With HSE06, we obtain for Rh2Co3PtAl2 in Pmmm a calculated band gap of 0.00 eV.

With HSE06, we obtain for trigonal BeCdHgS₃ in #156 a calculated band gap of 1.87 eV.

Calculations on tetragonal C₂Zr₃ in #127 with v2-sregTM yield a calculated band gap of 0.00 eV.

With r2SCAN, we obtain for monoclinic MnRuSi₂ in #4 a calculated band gap of 0.00 eV.

Calculations on hexagonal NbS in #187 ((101̄0) biaxial strain, ε = -2%) with PBEsol yield a calculated band gap of 0.00 eV.

With SCAN+rVV10, we obtain for rhombohedral KO₂Yb in #166 (remark: 4f levels left out) a calculated band gap of 4.56 eV.

With PBEsol, we obtain for orthorhombic C₃Ge₁₀Si in #44 a calculated band gap of 0.00 eV.

With r2SCAN+rVV10, we obtain for monoclinic Mo₄S₆SeTe in #6 a calculated band gap of 0.51 eV.

With PBEsol, we obtain for orthorhombic La₃NSi in #63 a calculated band gap of 0.00 eV.

Calculations on SiC2N4 in Pn-3m with LDA yield a calculated band gap of 4.22 eV.

Calculations on cubic Ga₃U in #221 with HSE06 yield a calculated band gap of 0.00 eV. In experiments on it, the band gap is 0 eV (Cu3Au type, a metal, no gap).

With r2SCAN, we obtain for cubic BPt₆Ti₂ in #225 (at the lattice parameters of Ti₂Co₆B) a calculated band gap of 0.00 eV.

With r2SCAN+D3(BJ), we obtain for trigonal ordered SnS₀.₈Se₁.₂ in #156 a calculated band gap of 0.79 eV. Experiment gives SnS0.8Se1.2 (alloy, P-3m1) an optical gap of 1.53 eV (300 K, piezoreflectance).

Calculations on rhombohedral Al₄CoCuTi₂ in #166 with WC yield a calculated band gap of 0.00 eV.

With GLLB-SC, we obtain for trigonal Al₅InN₆ in #156 ((0001) biaxial strain, ε = -2%) a calculated band gap of 2.42 eV.

With B3LYP, we obtain for Pb3CdSeTe3 in Cm (+3% biaxial strain in the (001) plane) a calculated band gap of 1.43 eV.